SrAuSi3 (I4mm): calculated and measured properties

Debye temperature. In the lab it is 410 K (BaNiSn3 type, polycrystal, calorimetric, specific heat). Calculations give 294 K with rVV10, 326 K with GGA-PBEsol, 310 K with GGA-PBE, 336 K with HSE, 322 K with vdW-DF-cx, 314 K with rev-vdW-DF2, 354 K with HSE06+D3, 338 K with r²SCAN+rVV10, 332 K with LDA, 333 K with r²SCAN, 301 K with optB88-vdW, 305 K with revPBE, 328 K with LAK and 333 K with PBE0.

Superconducting temperature. Experiment gives 1.54 K (by magnetisation and transport measurements, on a polycrystal) and 1.6 K (BaNiSn3 type, polycrystal, electrical resistivity). Calculations give 0.54 K with PBEsol + SOC, 0.68 K with PBEsol + SOC, by McMillan's formula, 1.3 K with r²SCAN, 1.3 K with isotropic Eliashberg theory in r²SCAN, 1.6 K with r²SCAN, by Allen and Dynes formula, 1.2 K with Eliashberg theory (on r²SCAN's linear response, with PBEsol's spin-orbit correction), by isotropic Eliashberg theory, 0.69 K with PBEsol + SOC, by Allen and Dynes formula, 1.6 K with r²SCAN, by McMillan's formula and 1.5 K with anisotropic Eliashberg theory in r²SCAN.

Lattice constant c. In the lab it is 9.947 Å. Calculations give 9.967 Å with r²SCAN0, 9.998 Å with HSE, 9.882 Å with PBE+D3, 9.966 Å with LAK, 9.936 Å with r²SCAN, 9.827 Å with HSE06+D3, 9.881 Å with GGA-PBEsol, 9.999 Å with PBE0, 9.963 Å with GGA-PBE, 9.836 Å with vdW-DF3-opt2, 9.767 Å with LDA, 10.23 Å with vdW-DF2, 10.22 Å with B3LYP and 9.895 Å with HSEsol.